Simulation summary

Task: estimate the r²SCAN+rVV10 result for Cs6Fe2O5 in Cm.
Answer: average volume per atom 25.0 Å3/atom

Q: What does HSE give for scheelite-type W2BiNaO8 in I-4, #82?
A: The average volume per atom is 13.4 Å3/atom.

Q: What does r²SCAN+rVV10 give for Ti2AsTe2 in R-3m, #166?
A: The average volume per atom is 23.0 Å3/atom.

Task: estimate the r²SCAN result for RuNiUSi2 in P4/nmm, #129.
Answer: average volume per atom 15.8 Å3/atom

Task: estimate the r²SCAN result for NbMnO4 in P-42_1m, #113.
Answer: average volume per atom 11.1 Å3/atom

Q: What does r²SCAN give for SnOs5Hf4 in R-3m, #166?
A: The average volume per atom is 17.0 Å3/atom.

Q: What does r²SCAN+rVV10 give for NbMnS3 in R32, #155?
A: The average volume per atom is 18.7 Å3/atom.

Task: estimate the r²SCAN result for KTaO5Te in C2/m, #12.
Answer: average volume per atom 16.7 Å3/atom

Task: estimate the GGA-PBE result for NbTa4Si2B in Cc, #9.
Answer: average volume per atom 15.1 Å3/atom

Task: estimate the GGA-PBE result for Mn2Sc3Ge3 in Cmcm, #63.
Answer: average volume per atom 17.6 Å3/atom

Task: estimate the r²SCAN+rVV10 result for Sr2Na2NF3 in R-3m, #166.
Answer: average volume per atom 15.5 Å3/atom

Q: What does r²SCAN give for La2O2CN2 in Fmmm, #69?
A: The average volume per atom is 16.0 Å3/atom.

Q: What does r²SCAN give for Ni3V2Ge in P6_3/mmc, #194?
A: The average volume per atom is 12.1 Å3/atom.

In experiments on BiYBa2O6 (Fm-3m), the volume is 15.73 Å³/atom (diffraction).
Q: What does r²SCANh give for double perovskite BiYBa2O6 in Fm-3m, #225?
A: The average volume per atom is 15.8 Å3/atom.

In experiments on InBa2SbSe5 (Cmc21), the volume is 29.56 Å³/atom (153 K, diffraction).
Task: estimate the r²SCAN result for InBa2SbSe5 in Cmc2_1, #36.
Answer: average volume per atom 30.6 Å3/atom

Task: estimate the r²SCAN result for Cd11Au6Sr2 in R-3m, #166.
Answer: average volume per atom 21.8 Å3/atom